Simulation summary

Compound & Space group & System & Theory & Volume per atom [A^3/atom] & experiment \\
\hline
C12H4F4Cl2O2 & P-1 & - & rVV10 & 12.3 & - \\
monoclinic C$_4$H$_7$BrClNS$_2$ & Cc, #9 & - & r2SCAN+D3(BJ) & 12.8 & - \\
orthorhombic Ga$_2$CoZr & Cmcm, #63 & - & vdW-DF2 & 16.6 & - \\
rhombohedral AuNa$_5$As$_2$ & R$\bar{3}$m, #166 & - & MACE-MPA-0 (machine-learned potential) & 23.7 & - \\
monoclinic scandium(III) chloride (ScCl$_3$) & P2$_1$/c, #14 & at 8 gigapascals & PET-OMat-S+D3(BJ) (machine-learned potential) & 18.8 & ScCl3 (R-3) at ambient pressure: volume 26.11 Å³/atom (293 K, diffraction) \\
monoclinic Ni$_7$Co$_2$Fe$_3$ & C2, #5 & -2% (001) biaxial strain & MEAM (force field) & 11.0 & - \\
tetragonal Pb$_3$ZnIr$_4$Ca$_2$ & P$\bar{4}$m2, #115 & - & PET-OMAD-S (machine-learned potential) & 21.0 & - \\
rhombohedral SnCu$_2$RhSc$_4$ & R$\bar{3}$m, #166 & - & PBEsol & 17.8 & - \\
monoclinic ordered In$_{0.6}$Al$_{0.4}$P$_{0.2}$Sb$_{0.8}$ & C2, #5 & +1.5% (001) biaxial strain & PBEsol & 30.4 & - \\
CaIn2SiO6 & Cc & -2.4% biaxial strain in the (001) plane & PBEsol & 12.6 & - \\
tetragonal Sn$_2$LaKO$_6$ & P4/mmm, #123 & uniaxial [100] strain of +1.2% & r²SCAN & 13.5 & - \\
BaCa3Te4 & Cmmm & - & MS-PBEl & 36.4 & - \\
TiNiSi3 & Cmmm & - & r²SCAN & 14.1 & - \\
cubic Y$_4$P$_3$Bi & Pm$\bar{3}$m, #221 & at 2 gigapascals & SOGGA & 23.3 & - \\
monoclinic Sn$_6$Cu$_5$Au & C2/m, #12 & - & PBEsol & 19.0 & - \\
monoclinic TaTiSe$_4$ & C2/m, #12 & - & rev-vdW-DF2 & 21.7 & - \\
hexagonal InTi$_4$N$_2$S & P$\bar{6}$m2, #187 & - & HSE06 & 13.1 & - \\
orthorhombic CdSrH$_4$F$_8$ & F222, #22 & - & SevenNet-0+D3(BJ) (machine-learned potential) & 11.5 & - \\
NbPSe & P4/nmm & - & PET-OMat-S (machine-learned potential) & 18.9 & NbPSe (Immm): volume 17.15 Å³/atom (diffraction) \\
CsCl-type RuTi & - & uniaxial [111] strain of -1.5% & LDA & 13.8 & unstrained RuTi (Pm-3m): volume 14.47 Å³/atom (diffraction) \\
trigonal NiRbO$_6$I & P312, #149 & at 6 gigapascals & HSE06 & 13.9 & - \\
monoclinic Pt$_2$MoSe$_6$ & C2/m, #12 & - & r2SCAN+rVV10 & 22.7 & - \\
orthorhombic ordered Mg$_{0.5}$Cd$_{0.5}$Te & Amm2, #38 & uniaxial [010] strain of +1% & PET-OMAD-S (machine-learned potential) & 33.9 & - \\
chalcopyrite cadmium tin arsenide & - & - & r²SCAN & 28.4 & - \\
Ag5FCl4 & I4/mmm & - & WC & 20.2 & - \\
trigonal IrMgRbCl$_6$ & P312, #149 & - & PET-MAD-S 1.6 (machine-learned potential) & 28.2 & - \\
Mg2SnS4 & Cmc21 & - & PBEsol & 19.9 & - \\
trigonal CaBa$_2$S$_3$ & P$\bar{3}$m1, #164 & - & vdW-DF-cx & 29.0 & - \\
orthorhombic ordered Ga$_{0.25}$Al$_{0.75}$P$_{0.5}$As$_{0.5}$ & Amm2, #38 & -0.8% (010) biaxial strain & PET-OMat-S (machine-learned potential) & 21.9 & - \\
cubic MgCu$_4$Zr & F$\bar{4}$3m, #216 & - & LDA & 13.6 & - \\
orthorhombic AlCuW & Imma, #74 & - & LDA & 12.9 & - \\
orthorhombic Sc$_8$AsP$_5$Te$_2$ & Immm, #71 & - & PBEsol & 19.8 & - \\